DFT results

Formula & Space group & System & Functional & Remark & Result & experiment \\
\hline
anatase HfO2 & I41/amd & +1% biaxial strain in the (001) plane & vdW-DF & without LO-TO splitting & top zone-centre optical mode 606 1/cm & unstrained HfO2 (P21/c): highest zone-centre phonon = 773 cm⁻¹ (Raman scattering) \\
2H-tungsten(IV) selenide & - & - & optB88-vdW & - & volume 21.7 Å3/atom & volume = 20.15 Å³/atom (diffraction) \\
MoSi & P213 & +2.4% biaxial strain in the (110) plane & SevenNet-0 (machine-learned potential) & - & volume 14.8 Å3/atom & - \\
AgNbS$_3$ & R3 & R3 order with 50% unlike pairs & PBEsol & - & volume 19.6 Å3/atom & - \\
C15 NaPt$_2$ & Fd$\bar{3}$m & - & vdW-DF-cx & - & ΔE$_f$ -0.25 eV atom⁻¹ & - \\
manganese silicon nitride & Pna2$_1$ & - & PBE & - & maximum site-projected spin moment 3.849 μB & - \\
GeBi$_2$Te$_4$ & R$\bar{3}$m & at 4 GPa & GFN1-xTB (tight binding) & - & lowest Γ-point phonon frequency excluding acoustic modes (imaginary reported as negative) -139.9 1/cm & - \\
TiZr$_2$S$_6$ & - & two-dimensional crystal, +1.2% uniaxial strain in its plane, at right angles to a shortest lattice vector & HSE03 & - & computed energy band gap 1.25 eV & - \\
alpha-quartz germanium oxide & P3$_2$21 & - & PBE & doubtful: it includes the strain energy of another functional's geometry & ΔE$_f$ -1.55 eV atom⁻¹ & formation enthalpy = -550 kJ/mol (298 K, thermochemical tables) \\
Mg2ZnO3 & P-3m1 & +2.4% biaxial strain in the (0001) plane, other dimensions held & LDA & - & computed energy band gap 3.04 eV & - \\
CaTi$_2$SnO$_6$ & P4/mmm & - & MACE-MPA-0 (machine-learned potential) & - & lowest Γ-point phonon frequency excluding acoustic modes (imaginary reported as negative) -177.7 1/cm & - \\
TiVO$_4$ & Cmmm & - & PBEsol & - & maximum first-shell bond length around vanadium 1.934 Å & - \\
SnSiO$_4$ & P321 & on the lattice of GeSiO4 & PBEsol & doubtful & Sn-site bond length averaged over the 4 nearest neighbours 1.902 Å & - \\
2H-carborundum & P6$_3$mc & +1% biaxial strain in the (11-20) plane & PBEsol & - & computed energy band gap 2.05 eV & unstrained SiC (2H, P63mc): band gap = 3.2 eV \\
MoNiSi & F$\bar{4}$3m & - & LDA & - & a-axis lattice constant 5.503 Å; density 7.282 g/cm3; average nearest-neighbor distance ⟨d$_{NN}$⟩ 2.383 Å & - \\
Co3PtSi4 & R3 & - & PET-OMat-S (machine-learned potential) & - & compression modulus 206 GPa & - \\
In6GaSbAs6 & R3m & at 1.5 GPa & r²SCAN & - & volumetric strain -2.455 % & - \\
rutile stannic oxide & - & +1.5% uniaxial strain along [001], other dimensions held & revPBE & - & lowest Γ-point phonon frequency excluding acoustic modes (imaginary reported as negative) 77.59 1/cm & - \\
Zn2NBr & P3m1 & - & vdW-DF-cx & - & volume 17.7 Å3/atom & - \\
Pb$_2$CdI$_6$ & P3m1 & - & LDA & - & ΔE$_f$ -1.01 eV atom⁻¹ & - \\
W2MoO9 & Cmmm & -3% biaxial strain in the (010) plane & PET-OMat-S (machine-learned potential) & - & strain energy 41.56 meV atom⁻¹; avg. in-plane stress (+ = tension) -15.15 GPa & - \\
Au5CuSn6 & P-3m1 & +1.6% biaxial strain in the (0001) plane & SevenNet-l3i5 (machine-learned potential) & - & volume 23.4 Å3/atom & - \\
HfPdSi & Pnma & - & AM05 & - & ΔE$_f$ -1.05 eV atom⁻¹ & - \\
MgGeO3 & I4/mcm & at 7.5 GPa & PBE & - & electron band mass 0.31 m₀ & - \\